First-principles data

When SrZrO3 (Pnma) is measured, the volume is 13.79 Å³/atom (diffraction).
Task: estimate the DFT-PBEsol result for cubic strontium zirconium trioxide.
Answer: mean atomic volume 14.1 Å³/atom

Q: What does DFT-PBE give for monoclinic Sr2InSbN4 [C2/m] ((001) biaxial strain, ε = -0.75%)?
A: The calculated smallest direct gap is 0.616 eV.

Q: What does PBE+D4 give for a sheet of Bi4Se3Te3?
A: The E_vac − E_VBM is 5.66 eV.

Task: estimate the DFT-PBEsol result for orthorhombic Ta2AsP [Imm2] ((001) biaxial strain, ε = -3%).
Answer: mean atomic volume 15.8 Å³/atom

Task: estimate the DFT-HSE06 result for a 2D sheet of In3GaTe2Se2 (uniaxial strain ε_yy = +1%, y in-plane and ⊥ shortest lattice vector) (remark: doubtful).
Answer: E_vac − E_VBM 6.08 eV

Experiment gives In (I4/mmm) a volume of 25.49 Å³/atom (diffraction).
Q: What does DFT-r2SCAN give for face-centered tetragonal indium metal?
A: The mean atomic volume is 26.0 Å³/atom.

Task: estimate the LAK result for Y2Al3B3N8 [Pm] (remark: doubtful).
Answer: effective mass of electrons 0.48 m0

Q: What does SCAN give for Bi2FeAlO6 [C2/m] (remark: doubtful)?
A: The magnetic moment is 0.47 μB per atom.